Calculated properties

With HSE06, we obtain for a (11-20) slab of Ba<sub>3</sub>Pt<sub>3</sub>Sr [R-3, rhombohedral] (9.3 Å film) (remark: doubtful: it includes the strain energy of another functional's geometry) a surface energy of 0.52 J/m2. With PBEsol, we obtain for an Au-for-Pt substitution (site 1 of 2) in CrPt<sub>4</sub> [C2/m, monoclinic] (1 in 24) a density of states within about 0.4 eV of the Fermi level of 1.173 states/eV per atom, a spin polarisation near the Fermi level of 0.79 %, a net spin moment of the cell of 0.289 μB and a largest spin moment on one atom of 2.332 μB. Calculations on ZnIn2S4 [P-42m] with PBEsol yield a volume of 23.4 Å³/atom. In experiments on ZnIn2S4 (R3m), the volume is 22.65 Å³/atom (diffraction). With r²SCAN, we obtain for the neutral Sn vacancy in As<sub>4</sub>BeSn<sub>2</sub>Zn [I-42m, tetragonal] (32-atom cell) a mean outward shift of the defect site's first shell of neighbours of -0.136 Å and a largest shift of a host atom of 0.139 Å. With PBEsol, we obtain for a Pb-for-Nb substitution in NbPt<sub>2</sub> [Immm, orthorhombic] (1 in 9) a density of states within about 0.4 eV of the Fermi level of 0.598 states/eV per atom. Calculations on a (0001) slab of Pt<sub>3</sub>RhSb<sub>8</sub> [R-3, rhombohedral] (7.4 Å film) with PET-OMat-S (machine-learned potential) yield a surface energy of 0.85 J/m2. Calculations on a (110) slab of FeNi<sub>3</sub> [P4/mmm, tetragonal] (3.5 Å film) with HSE06 yield a calculated band gap of 0.00 eV. With HSE06, we obtain for GaNNb<sub>3</sub> [Cmcm, orthorhombic] a density of states within about 0.4 eV of the Fermi level of 0.368 states/eV per atom.